Calculated properties

| formula | symmetry | system | functional | remark | result | lab value |
|---|---|---|---|---|---|---|
| rhombohedral NiAgO2 | R-3m | at 5 GPa | PET-OMat-S (machine-learned potential) | doubtful: it relaxed to a cell whose proportions differ from the given one's by over 8% | V/N 10.6 Å^3/atom | NiAgO2 (R-3m) at ambient pressure: volume = 11.45 Å³/atom (diffraction) |
| CsCl-type AlIr | - | at 2 GPa | LDA | - | V/N 13.0 Å^3/atom | - |
| antifluorite Li2Te | Fm-3m | +2.25% strain along the [001] axis, no transverse cell relaxation | PBE0@PBE | - | theoretical smallest direct gap 4.445 eV | - |
| cubic ZnTlY3P4 | P-43m | at 2 GPa | HSE06@PBE | - | theoretical smallest direct gap 2.184 eV | - |
| orthorhombic BiGaZr2 | Amm2 | applied [001]–[010] shear of +4.5% | LDA | - | density of states within about 0.2 eV of the Fermi energy 0.356 states/eV per atom; avg. Fermi velocity vF 3.749 10⁵ m/s; energy difference ΔE with respect to the unstrained lattice 4.052 meV atom⁻¹; shear component of the stress tensor 1.405 GPa | - |
| AgCuCr2Se4 | Cm | +1% biaxial strain in the (001) plane | MACE-MPA-0 (machine-learned potential) | - | energy difference ΔE with respect to the unstrained lattice 1.317 meV atom⁻¹; mean in-plane stress σ∥ (positive = tensile) 1.013 GPa | - |
| rhombohedral Pb5C4Ge | R3m | - | GGA-PBE | - | density of states within about 0.2 eV of the Fermi energy 0.182 states/eV per atom | - |
| tetragonal GaAlCu2S4 | I-4 | - | MS2 | - | theoretical E_gap 1.57 eV | - |